Task: estimate the PET-OMat-S (machine-learned potential) result for Ge$_{9}$Si (R3m).
Answer: lowest optical-branch frequency at the BZ center (negative for an imaginary mode) 45.62 cm-1

Q: What does HSE give for Mn$_{2}$Fe$_{2}$HfZrSi$_{4}$ (C222)?
A: The enthalpy of formation is -0.49 eV/atom.

Task: estimate the GGA-PBEsol result for spinel MgGa2O4 (Fd-3m).
Answer: orientation-averaged phonon thermal conductivity at 300 K 21.63 W/m·K and average lattice thermal conductivity of the isotopically pure crystal at 300 K 21.86 W/m·K
When MgGa2O4 (Fd-3m) is measured, the thermal conductivity is 16.26 W/(m K) (spinel, single crystal, 298 K).

Task: estimate the r²SCAN result for Cd$_{4}$Se$_{3}$Te (R$\bar{3}$m) (remark: without LO-TO splitting).
Answer: maximum zone-center phonon frequency (no LO-TO splitting) 164 cm-1

Q: What does r²SCAN+rVV10 give for spinel MgV2O4 (Fd-3m) (-0.8% uniaxial strain along [001]) (remark: not the ground state)?
A: The density of states N(E) averaged over approximately E$_{F}$ ± 0.4 eV is 0.505 states/eV per atom, the DOS spin polarization near E$_{F}$ is 99.43 %, the maximum site-projected spin moment is 1.640 Bohr magnetons, the strain energy E$_{s}$ is 0.065 meV atom⁻¹ and the axial stress under uniaxial loading (tensile positive) is -0.030 GPa.
Experimentally, MgV2O4 (Fd-3m) has an ordered moment of 0.47 μB (for V, the component along c, at a low temperature, by neutron diffraction, on a single crystal).

Q: What does HSE give for YGaO3 (Pcca)?
A: The theoretical minimum vertical band gap is 5.284 eV.

Task: estimate the mBJ result for Ba$_{2}$ZnF$_{6}$ (P$\bar{3}$m1) (+1.5% strain along the [0001] axis, no transverse cell relaxation).
Answer: theoretical minimum vertical band gap 7.530 eV

Task: estimate the LDA result for 3R-NbSe$_{2}$ (biaxial ε$_{∥}$ = -1%, (0001) plane).
Answer: density of states N(E) averaged over approximately E$_{F}$ ± 0.2 eV 0.852 states/eV per atom, average electron speed at the Fermi level 2.685 10⁵ m/s, strain energy E$_{s}$ 2.646 meV atom⁻¹ and average in-plane stress (tensile positive) -1.995 GPa

Task: estimate the SevenNet-l3i5 (machine-learned potential) result for YCo$_{2}$BSi (I4mm).
Answer: lowest optical-branch frequency at the BZ center (negative for an imaginary mode) 143.2 cm-1

Task: estimate the rVV10 result for InGaTe$_{5}$ (Cmc2$_{1}$).
Answer: conduction-band effective mass 0.15 mₑ

Task: estimate the HSE result for MgHg$_{3}$S$_{4}$ (P$\bar{4}$3m).
Answer: atomic volume 25.1 Å³ per atom

Q: What does GGA-PBEsol give for Sc3AlN4 (C2/m)?
A: The atomic volume is 10.5 Å³ per atom.

Q: What does r²SCAN give for Nb$_{4}$Rh$_{4}$Ga$_{2}$BiSb (I$\bar{4}$)?
A: The atomic volume is 18.9 Å³ per atom.

Task: estimate the HSE06+D3(BJ) result for the vanadium tungsten sulfide VWS4 (Amm2, No. 38) (remark: doubtful).
Answer: atomic volume 16.4 Å³ per atom

Q: What does GGA-PBEsol give for LiAg3I4 (I-42m) (+3% biaxial strain in the (001) plane, other dimensions held)?
A: The strain energy E$_{s}$ is 9.399 meV atom⁻¹ and the average in-plane stress (tensile positive) is 1.418 GPa.

Q: What does PET-OMat-S (machine-learned potential) give for Ru$_{2}$Ni$_{3}$Ag (P4/mmm)?
A: The atomic volume is 12.9 Å³ per atom.

Q: What does MS2 give for WVS3Se (No. 156) (under biaxial strain of +1% in the (0001) plane)?
A: The density of states N(E) averaged over approximately E$_{F}$ ± 0.2 eV is 0.246 states/eV per atom, the DOS spin polarization near E$_{F}$ is -58.84 % and the maximum site-projected spin moment is 0.947 Bohr magnetons.

Task: estimate the r²SCAN result for NbCu$_{3}$ (Pm$\bar{3}$m).
Answer: lowest optical-branch frequency at the BZ center (negative for an imaginary mode) 90.87 cm-1

Task: estimate the PET-MAD-S 1.6 (machine-learned potential) result for TiRuCN (I-4m2) (remark: without LO-TO splitting).
Answer: maximum zone-center phonon frequency (no LO-TO splitting) 590 cm-1

Q: What does HSE give for Ni2CuIn (I4/mmm)?
A: The enthalpy of formation is -0.10 eV/atom.

Q: What does GGA-PBEsol give for ZrTiSi$_{4}$ (Amm2)?
A: The resistivity ρ at 300 K is 20.1 μΩ·cm.

Q: What does r²SCAN give for BaSrO$_{4}$ (Cmmm)?
A: The atomic volume is 15.4 Å³ per atom.

Q: What does LDA give for Be2SnSiAs4 (I-4)?
A: The atomic volume is 19.8 Å³ per atom.

Task: estimate the vdW-DF3-opt1 result for Li$_{2}$TlI$_{3}$ (P$\bar{4}$m2) (at 4 gigapascals).
Answer: atomic volume 28.4 Å³ per atom

Task: estimate the r²SCAN result for Cs4Cu2AuAg (Pmm2).
Answer: mean Cu–neighbor distance (2 nearest neighbors) 2.533 Å

Task: estimate the rMS-RPBEl result for Mg$_{3}$Y (Pm$\bar{3}$m).
Answer: density of states N(E) averaged over approximately E$_{F}$ ± 0.2 eV 0.827 states/eV per atom and average electron speed at the Fermi level 4.908 10⁵ m/s

Task: estimate the GGA-PBEsol result for Hf$_{3}$PtAl$_{3}$Si$_{2}$ (P$\bar{6}$2m).
Answer: C$_{33}$ 218.1 GPa, C$_{44}$ 85.17 GPa, ν (Hill average) 0.341, longitudinal wave speed c$_{L}$ in a polycrystal 4.712 km s⁻¹, polycrystalline shear wave velocity 2.315 km s⁻¹ and Debye temperature from elastic constants 304.4 K

Q: What does r²SCAN give for RuIrNiAl$_{3}$ (P4mm)?
A: The basal-plane resistivity due to electron-phonon scattering at 300 K is 7.465 μΩ·cm, the phonon-limited resistivity along the c axis at 300 K is 8.074 μΩ·cm, the electron-phonon coupling strength λ is 0.165 and the electronic mean free path ℓ at 300 K is 26.17 nm.

Task: estimate the SOGGA result for AgRuGa (Pmmm) (remark: doubtful).
Answer: average electron speed at the Fermi level 5.131 10⁵ m/s

Task: estimate the LDA result for RuPt (R-3m).
Answer: density of states N(E) averaged over approximately E$_{F}$ ± 0.2 eV 0.963 states/eV per atom and average electron speed at the Fermi level 5.287 10⁵ m/s

Q: What does HISS give for K$_{4}$Na$_{2}$PAs (P$\bar{6}$m2)?
A: The bulk modulus B$_{0}$ is 18 GPa.

Q: What does PET-OMat-S (machine-learned potential) give for MgCaGe$_{2}$P$_{4}$ (I$\bar{4}$) (remark: doubtful: the cell is unstable against strain in DFT)?
A: The C$_{44}$ is 27.18 GPa, the ν (Hill average) is 0.320, the longitudinal wave speed c$_{L}$ in a polycrystal is 4.954 km s⁻¹, the polycrystalline shear wave velocity is 2.549 km s⁻¹ and the Debye temperature from elastic constants is 297.9 K.